compound  symmetry  theory  result  measured
KCo4Al2As2  P4/mmm  DFT-r2SCAN  magnetization M 0.00 μB/atom  -
MoO3  P213  DFT-HSE06  computed direct band gap 3.71 eV  MoO3 (orthorhombic alpha-MoO3, Pnma): smallest direct gap = 3.2 eV (nanostructure, diffuse reflectance spectroscopy)